[SCAN] TlYGe2N4 in I-4, #82: computed band-gap energy = 1.2 eV
[HSE06@PBE] CdHgC2S6 in R-3: computed band-gap energy = 1.0 eV
[B3PW91] rhombohedral perovskite potassium niobium oxide: computed band-gap energy = 4.0 eV
[rev-vdW-DF2] NbSbBr in P-6m2, #187, (0001) plane strained biaxially by +1%, remaining dimensions unchanged: computed band-gap energy = 0.0 eV
[DFT-PBEsol] CrTi6C4Nb in P-6m2, #187: computed band-gap energy = 0.0 eV
[PBE+D3(BJ)] Mg5Ge3H in I4/mcm, #140: computed band-gap energy = 0.0 eV
[DFT-PBEsol] Sc2GaAlO6 in Cm, -3% uniaxial strain along [010]: computed band-gap energy = 2.9 eV
[DFT-r2SCAN] Sn7SSe3Te3 in Cm, #8, lattice fixed to that of Pb7SSe3Te3 (remark: doubtful: a control may not isolate what it is meant to, or may not be quite as described): computed band-gap energy = 0.6 eV
[HSE06@PBE] SrMg2Bi2 in P-3m1, #164: computed band-gap energy = 1.2 eV
[DFT-r2SCAN] SnSi5Ge6 in Pm, #6: computed band-gap energy = 0.5 eV
[HSE06@PBE] ordered Na0.5Li0.5S in P3m1, #156, +0.75% (0001) biaxial strain: computed band-gap energy = 2.3 eV
[DFT-PBE] CrPtPdNi in Cmmm: computed band-gap energy = 0.0 eV
[rev-vdW-DF2] ZrWS2 in Pmm2, #25: computed band-gap energy = 0.0 eV
[DFT-PBEsol] La2CH2 in I-4m2, #119, P = 4 GPa: computed band-gap energy = 0.0 eV
[DFT-HSE06] MgZn2O3 in P3m1: computed band-gap energy = 3.0 eV [measured: MgZn2O3 (alloy, P63mc): band gap 3.99 eV (film, optical transmission)]
[DFT (LDA)] B2CS in R3m, #160, P = 1.5 GPa: computed band-gap energy = 0.8 eV
[DFT-PBE] ordered MnGa0.5Al0.5 in Pmmm, #47: computed band-gap energy = 0.0 eV
[DFT-PBE] Cu2Mn2AsBi in P4mm, #99: computed band-gap energy = 0.0 eV
[DFT-PBE] GeBi2S2Te2, sheet, +1.5% biaxial strain in its plane: computed band-gap energy = 0.0 eV
[HSE06@PBE] MgZn3O4 in Cm: computed band-gap energy = 3.1 eV [measured: MgZn3O4 (alloy, P63mc): band gap 3.83 eV (film, optical absorption)]
[DFT-PBEsol] Ga3Al3N5P in Cm, #8, +3% (001) biaxial strain: computed band-gap energy = 0.0 eV
[DFT-PBEsol] FePt2Ni in P4/mmm, #123, P = 1.5 GPa: computed band-gap energy = 0.0 eV
[HSE06@PBE] In2Ga2SSe3 in P3m1, -1.5% biaxial strain in the (0001) plane: computed band-gap energy = 1.4 eV
[DFT-HSE06] ordered AlP0.5As0.5 in P3m1, #156, under +2.4% shear between [0001] and [1-100]: computed band-gap energy = 2.3 eV
[PW91] FeCo3S8 in R-3, #148, +2% (0001) biaxial strain: computed band-gap energy = 0.0 eV
[GW (G0W0@PBE)] ScLuO3 in P3m1, #156, +3.6% (0001) biaxial strain (remark: doubtful: the result may have an error that comes from the set-up or the analysis): computed band-gap energy = 4.7 eV
[RPBE] millerite (NiS) in R3m: computed band-gap energy = 0.0 eV [measured: NiS (hexagonal NiAs-type, low-temperature phase, P63/mmc): band gap 0.15 eV (single crystal, optical reflectivity)]
[DFT-r2SCAN] 4H-SiC in P63mc, +4.5% biaxial strain in the (0001) plane: computed band-gap energy = 2.2 eV [measured: unstrained SiC (4H, P63mc): band gap 3.3 eV (indirect)]
[DFT-r2SCAN] ordered In0.75Al0.25P0.5Sb0.5 in R3m, #160: computed band-gap energy = 0.0 eV
[PBEsol0] CsCu2Br3 in Cmcm, #63: computed band-gap energy = 3.7 eV [measured: optical gap 3.89 eV (powder, photoluminescence excitation peak at room temperature)]
[HSE06@PBE] ordered Hf0.75Zr0.25O2 in Amm2, #38, +1.6% [100] uniaxial strain: computed band-gap energy = 6.3 eV
[r2SCAN+D3(BJ)] LiSbS2 in P3m1, #156: computed band-gap energy = 0.7 eV